Calculated properties

| compound | space group | system | method | remark | result | measured |
|---|---|---|---|---|---|---|
| Sn3Ge5 | No. 156 | - | GFN1-xTB (tight binding) | - | volume 27.4 Å³/atom | - |
| AgCrSSe | No. 160 | under uniaxial strain of +1.5% in the [0001] direction, other dimensions fixed | PBEsol | - | largest spin moment on one atom 2.720 μB; energy relative to the unstrained cell 1.865 meV/atom; uniaxial stress, positive in tension 2.363 GPa | - |
| TaWMo2 | P2/m | - | SCAN | - | density of states within about 0.2 eV of the Fermi level 0.389 states/eV per atom; mean Fermi velocity 7.654 10⁵ m/s | - |
| Gd6Pd13Zn4 | No. 229 | - | PBE+U | - | volume 19.2 Å³/atom | - |
| zinc-blende CdS | F-43m | -2% uniaxial strain along [001] | Stillinger-Weber (force field) | - | energy relative to the unstrained cell 2.773 meV/atom; uniaxial stress, positive in tension -1.776 GPa | - |
| MgSnSTe | No. 123 | - | MACE-MPA-0 (machine-learned potential) | without LO-TO splitting | top optical phonon 204 cm-1 | - |
| HfZrS3Se | No. 156 | - | LDA | - | energy of formation -1.71 eV/atom | - |
| Cd4N | No. 221 | - | PET-OMat-S (machine-learned potential) | - | shear modulus (Hill average) 9.97 GPa; Young's modulus (Hill average) 28.29 GPa; elastic constant C11 70.14 GPa; elastic constant C12 51.75 GPa; elastic constant C44 10.53 GPa; Poisson's ratio (Hill average) 0.418 | - |
| La7Ni3 | No. 186 | shear strain of +1.5% between the [11-20] and [0001] directions | PBEsol | - | computed band gap 0.00 eV | unstrained La7Ni3 (hexagonal, P63mc): band gap 0 eV (a metal, no gap) |
| ScCd4 | No. 87 | ε_[001] = -1%, uniaxial | PBE | - | density of states at the Fermi level 0.523 states/eV per atom | - |
| HfSSe | No. 156 | (0001) biaxial strain, ε = -1% | B3PW91 | - | computed band gap 1.62 eV | - |
| Nb3AsP2 | No. 8 | Cm-ordered, unlike-pair fraction 25% | r2SCAN | - | energy of formation -1.00 eV/atom | - |
| Ta2W2CN | No. 10 | ε_[100] = -0.75%, uniaxial | r2SCAN | - | volume 13.0 Å³/atom | - |
| ZrMoGeSi3 | No. 38 | ε_[100] = -1.5%, uniaxial | PBEsol | - | density of states within about 0.2 eV of the Fermi level 0.394 states/eV per atom; energy relative to the unstrained cell 3.363 meV/atom; uniaxial stress, positive in tension -4.630 GPa | - |
| 2H-WSSe | P63mc | - | GFN1-xTB (tight binding) | - | elastic constant C33 88.26 GPa; elastic constant C44 15.04 GPa; Poisson's ratio (Hill average) 0.230 | - |
| HfSn3O8 | No. 65 | external pressure of 1.5 GPa | PET-MAD-S 1.6 (machine-learned potential) | - | volume 10.8 Å³/atom | - |
| Na2ClBr | No. 123 | - | PBE | - | density 2.829 g/cm³; mean distance to the nearest neighbour 3.117 Å; lattice constant a 3.619 Å; lattice constant c 7.231 Å; mean distance from the Na site to its 14 nearest neighbours 3.341 Å | - |
| ZrSSe | No. 156 | - | rev-vdW-DF2 | - | density 4.709 g/cm³; mean distance to the nearest neighbour 2.608 Å; lattice constant a 3.709 Å; lattice constant c 5.986 Å; mean distance from the Zr site to its 6 nearest neighbours 2.631 Å | - |
| GaGeSbS4 | No. 119 | - | MACE-MPA-0 (machine-learned potential) | without LO-TO splitting | top optical phonon 230 cm-1 | - |
| beta-GaSe | No. 194 | - | HSE06@PBE | - | computed band gap 1.59 eV | band gap 2.0 eV |
| Ba2TaIrO6 | No. 123 | (001) biaxial strain, ε = +4.5% | LDA | - | density of states within about 0.2 eV of the Fermi level 0.437 states/eV per atom; energy relative to the unstrained cell 65.41 meV/atom; mean in-plane stress, positive in tension 15.61 GPa | - |
| Li2CdSn | No. 187 | - | SCAN | - | computed band gap 0.00 eV | - |
| antiperovskite CdCNi3 | - | - | r2SCAN+rVV10 | doubtful: it includes the strain energy of another functional's geometry | energy of formation 0.00 eV/atom | - |
| Li2BrI | R3m | - | r2SCAN+rVV10 | - | mean electron mass 0.40 m_e | - |